Simulation summary

Calculations on Sr₂BaCaMg₂P₂As₂ (No. 8) with HSE06 yield a calculated band gap Eg of 1.76 eV.
With HSE06, we obtain for BaAs3 (C2/m) (+0.8% biaxial strain in the (001) plane) (remark: doubtful) a calculated band gap Eg of 0.23 eV.
With HSE06, we obtain for V₃Zn₆Al₂Ga (No. 12) (external pressure of 6 GPa) a calculated band gap Eg of 0.00 eV.
With PBEsol+DMFT, we obtain for Ba₂Co₃IrAs₄ (No. 21) a calculated band gap Eg of 0.00 eV.
Calculations on titanium(II) selenide (TiSe) (No. 194) (uniaxially strained by -0.5% along [0001]) with HSE06 yield a calculated band gap Eg of 0.00 eV.
Calculations on Pd₂AgZn (No. 225) (external pressure of 4 GPa) with HISS yield a calculated band gap Eg of 0.00 eV.
With HSE06, we obtain for KNaSn₂Bi₂ (No. 99) a calculated band gap Eg of 0.00 eV.
In the lab, MgGa2Se4 (defect chalcopyrite-like, tetragonal, I-4) shows a band gap of 2.96 eV (powder, 300 K, UV-Vis-NIR diffuse reflectance). With r2SCAN0, we obtain for MgGa2Se4 (Fd-3m) a calculated band gap Eg of 2.44 eV.
With HSE06, we obtain for In₂GaN₃ (No. 156) a calculated band gap Eg of 0.95 eV.
Calculations on Ga₂AlInAs₃Sb (No. 8) ((100) biaxial strain, ε = +1%) with HSEsol+SOC yield a calculated band gap Eg of 0.78 eV.
Calculations on CsLuSe2 (P63/mmc) (on the lattice of CsLuS2) with B3PW91 yield a calculated band gap Eg of 2.80 eV.
Calculations on Au₃BiSe₄ (No. 12) with HSE06 yield a calculated band gap Eg of 0.00 eV.
In the lab, Hf3N4 (cubic (c-Hf3N4), I-43d) shows a band gap of 1.8 eV. Calculations on trihafnium tetranitride (Hf₃N₄) (No. 166) with LDA yield a calculated band gap Eg of 1.04 eV.
Experimentally, NaBr (Fm-3m) at ambient pressure has a band gap of 7.4 eV. With GW (G0W0 from PBEsol), we obtain for rocksalt sodium bromide (No. 225) (external pressure of 1.5 GPa) a calculated band gap Eg of 6.87 eV.
Calculations on RbMgAgTe2 (I-4m2) with HSE06 yield a calculated band gap Eg of 2.31 eV.
Experimentally, WS2 (P63/mmc) has a band gap of 1.3 eV (2H, bulk). With HSE06+D3, we obtain for tungstenite (tungsten(IV) sulfide) (No. 194) a calculated band gap Eg of 1.67 eV.
Calculations on YGa (Cmcm) with HSE06 yield a calculated band gap Eg of 0.00 eV.
With HSE06, we obtain for Cs₄Na₂Li₂Te₃Se (No. 42) a calculated band gap Eg of 2.93 eV.
With r2SCAN+rVV10, we obtain for CaFe₂I₆ (No. 12) (remark: doubtful: two programs disagree under rVV10) a calculated band gap Eg of 0.90 eV.
With LDA (VWN), we obtain for D022 VPd₃ a calculated band gap Eg of 0.00 eV.
Calculations on Cd₂Pb₂ZnSe₅ (No. 160) (lattice fixed to that of Cd₂Hg₂ZnSe₅) with HSE06 yield a calculated band gap Eg of 1.28 eV.
With HSE12s, we obtain for Y₂AgSi (No. 225) a calculated band gap Eg of 0.00 eV.
With AK13, we obtain for MgCdSe₂ (No. 122) a calculated band gap Eg of 3.34 eV.
With SOGGA11-X, we obtain for molybdenum(IV) oxide (MoO₂) (No. 160) a calculated band gap Eg of 2.58 eV.
Calculations on ZrMoV4 (F-43m) with HSE06 yield a calculated band gap Eg of 0.00 eV.
Calculations on TiReSeTe₃ (No. 156) with HSE06 yield a calculated band gap Eg of 0.00 eV.
With HSE06, we obtain for Na₂SnZrSe₄ (No. 10) a calculated band gap Eg of 0.19 eV.
Calculations on K2TlCl3 (Immm) (+1.5% biaxial strain in the (100) plane) with HSE06 yield a calculated band gap Eg of 4.91 eV.
With GW (G0W0 from r2SCAN), we obtain for AuGaI₄ (No. 82) a calculated band gap Eg of 3.43 eV.
Calculations on La₂LiZnSi₂ (No. 187) (lattice fixed to that of La₂CuZnSi₂) with PBEsol yield a calculated band gap Eg of 0.00 eV.
Calculations on Co₄HfNbSi₄ (No. 65) (uniaxially strained by +1.6% along [100]) with HSE12s yield a calculated band gap Eg of 0.00 eV.
With HSE06, we obtain for Ca₃GaN (No. 221) a calculated band gap Eg of 0.00 eV.